Computed values

At the mBEEF level, SbSeO (#139) shows a cell volume per atom of 19.2 Å3/atom.
At the TPSSh level, CaAlAsO (#186) shows a cell volume per atom of 18.7 Å3/atom.
According to HISS+SOC, Cd<sub>3</sub>In<sub>2</sub>GaP<sub>3</sub>Se<sub>3</sub> (#8) has a cell volume per atom of 25.6 Å3/atom.
At the MACE-MPA-0+D3(BJ) (machine-learned potential) level, ordered SrSe<sub>0.5</sub>Te<sub>0.5</sub> (#166) shows a cell volume per atom of 33.0 Å3/atom.
At the BEEF-vdW level, CoPt<sub>5</sub>Fe<sub>2</sub> (#139) shows a cell volume per atom of 14.6 Å3/atom.
According to optB88-vdW, tetragonal RbK2H2F (I4/mmm, no. 139) has a cell volume per atom of 22.0 Å3/atom.
When TaO (Fm-3m) is measured, the volume is 10.50 Å³/atom (diffraction). At the HSE06 level, tantalum(II) oxide (#129) shows a cell volume per atom of 11.4 Å3/atom.
At the SG4 level, Sr3CaSe8 (P2) shows a cell volume per atom of 27.2 Å3/atom.
At the PBEsol level, RbBrF<sub>2</sub> (#166) (-0.75% (0001) biaxial strain) shows a cell volume per atom of 26.8 Å3/atom.
According to PBE0, Ba<sub>4</sub>Cd<sub>2</sub>BiAs<sub>3</sub> (#8) has a cell volume per atom of 34.5 Å3/atom.
At the r2SCAN level, MgAuZn<sub>2</sub>Se<sub>4</sub> (#121) shows a cell volume per atom of 24.2 Å3/atom.
At the r2SCAN+D3(BJ) level, GaAlTe<sub>3</sub> (#36) shows a cell volume per atom of 29.3 Å3/atom.